{"compound": "HfZrN2", "space_group": "C2/m", "method": "WC", "calculated band gap Eg [eV]": 0.00}
{"compound": "Cd2CaP2", "space_group": "P-3m1", "system": "(0001) in-plane biaxial strain of -1%", "expt.": "unstrained Cd2CaP2 (P-3m1): band gap 1.58 eV (powder, photoluminescence)", "method": "PBE0@PBE", "calculated band gap Eg [eV]": 2.36}
{"compound": "CoZnK2H6", "space_group": "P-3m1", "method": "N12-SX", "calculated band gap Eg [eV]": 0.00}
{"compound": "Pt2Zr2TiHfSi6", "space_group": "Cm", "system": "constrained to the HfTiZr2Ni2Si6 lattice", "method": "r²SCAN", "calculated band gap Eg [eV]": 0.00}
{"compound": "Sn4CrC5", "space_group": "P3m1", "method": "HSE06", "calculated band gap Eg [eV]": 0.00}
{"compound": "Zn4CdS2Se3", "space_group": "R3m", "system": "(0001) in-plane biaxial strain of +1.2%", "method": "optPBE-vdW", "calculated band gap Eg [eV]": 1.18}
{"compound": "SnAlAg6Mg8", "space_group": "I4/mmm", "method": "PBEsol", "calculated band gap Eg [eV]": 0.00}
{"compound": "AgNi3Al4", "space_group": "P-4m2", "system": "uniaxially strained by -0.8% along [001]", "method": "HSE06", "calculated band gap Eg [eV]": 0.00}